First-principles data

Task: estimate the G0W0+BSE result for K2ZrTiO6 (#8) (under uniaxial strain of +1.6% in the [100] direction, other dimensions fixed).
Answer: binding energy of the lowest direct exciton 1.011 eV, energy of the lowest bright exciton 3.537 eV and refractive index at 589 nm with excitons 2.015

Q: What does HSE06 give for HfV2N (#129)?
A: The calculated band gap is 0.00 eV.

Q: What does r2SCAN give for V2Al (#139)?
A: The elastic constant C13 is 102.6 GPa, the elastic constant C33 is 248.7 GPa, the elastic constant C44 is 124.5 GPa, the Poisson's ratio (Hill average) is 0.246, the longitudinal speed of sound in a polycrystal is 7.566 km/s and the transverse speed of sound in a polycrystal is 4.389 km/s.

Task: estimate the optPBE-vdW result for BaZnBiH (#156).
Answer: formation energy -0.62 eV/atom

Task: estimate the HSE06+BSE result for Cs2LiAlH6 (Fm-3m).
Answer: binding energy of the lowest direct exciton 0.535 eV, reflectance at 589 nm 13.57 % and refractive index at 589 nm 2.167

Task: estimate the PBEsol result for PbMg5Se6 (#12).
Answer: mean distance from the Mg site to its 6 nearest neighbours 2.764 Å

Task: estimate the HSE06 result for CuAlSSe (#5).
Answer: lattice constant a 7.756 Å, lattice constant b 10.75 Å, lattice constant c 5.471 Å, density 4.136 g/cm³ and mean distance to the nearest neighbour 2.319 Å

Q: What does HSE06 give for Sc3As2Te (#194)?
A: The calculated band gap is 0.00 eV.

Q: What does HSE06 give for FeSi (Pm-3m) (+1.5% biaxial strain in the (111) plane)?
A: The energy relative to the unstrained cell is 4.996 meV/atom and the mean in-plane stress, positive in tension is 5.335 GPa.

Q: What does PBEsol give for InAl2P3 (#12) (under 1.5 GPa)?
A: The calculated smallest direct gap is 0.565 eV.

Q: What does HSE06 give for Mg3HgS3Se (Amm2) (on the lattice of Cd3HgS3Se)?
A: The calculated smallest direct gap is 2.234 eV and the hole mass (harmonic mean over directions) is 0.530 m_e.

Q: What does MACE-MPA-0 (machine-learned potential) give for MgCdZn2O4 (Pmm2) (remark: without LO-TO splitting)?
A: The highest zone-center phonon is 517 cm-1.

Q: What does r2SCAN+SOC give for hexagonal tungsten monocarbide (ε_biax = +0.75% in the (11-20) plane)?
A: The volume is 10.5 Å³/atom.
In experiments on unstrained WC (P-6m2), the volume is 10.32 Å³/atom (diffraction).

Task: estimate the r2SCANh result for hexagonal-diamond Ge (P63/mmc) (+3% shear strain between [0001] and [1-100]).
Answer: calculated band gap 0.47 eV

Q: What does PBEsol give for rhombohedral Ba2BiTaO6 (under 9 GPa)?
A: The lowest optical phonon at the zone centre (negative if imaginary) is 30.68 cm⁻¹, the mean electronic relative permittivity is 5.739, the long-wavelength refractive index (mean over directions) is 2.396 and the birefringence (extraordinary less ordinary index) is -0.032.

Task: estimate the SevenNet-0 (machine-learned potential) result for CaLaMn4As4 (P4/mmm).
Answer: elastic constant C44 17.74 GPa, Poisson's ratio (Hill average) 0.344, longitudinal speed of sound in a polycrystal 3.397 km/s, transverse speed of sound in a polycrystal 1.657 km/s and elastic Debye temperature 210.2 K

Q: What does LDA give for ZnSnSSe (#186) (ε_biax = -1% in the (0001) plane)?
A: The calculated band gap is 0.64 eV.

Task: estimate the AM05 result for Al2Ga3N3As2 (#5) (remark: doubtful).
Answer: hole mass (harmonic mean over directions) 1.407 m_e

Q: What does mTASK give for In3Al2P4Sb (R3m)?
A: The hole mass (harmonic mean over directions) is 0.299 m_e.

Q: What does MN12-SX give for CaAg2GeS4 (#121) (under uniaxial strain of -1.5% in the [001] direction)?
A: The calculated band gap is 1.12 eV.

Task: estimate the PET-OMat-S (machine-learned potential) result for Nb3Fe8Zn (P3m1) (remark: not the ground state).
Answer: lowest optical phonon at the zone centre (negative if imaginary) 98.80 cm⁻¹

Task: estimate the HSE06 result for ZrPt6Cu (P4/mmm) (at 8 GPa).
Answer: calculated band gap 0.00 eV

Task: estimate the MACE-MPA-0+D3(BJ) (machine-learned potential) result for Cu2In2S3Te (C2).
Answer: volume 23.0 Å³/atom

Q: What does HSE06+D3(BJ) give for C12H16Cl4N2O6Pt (P-1) (at 2 GPa)?
A: The lowest optical phonon at the zone centre (negative if imaginary) is 51.27 cm⁻¹.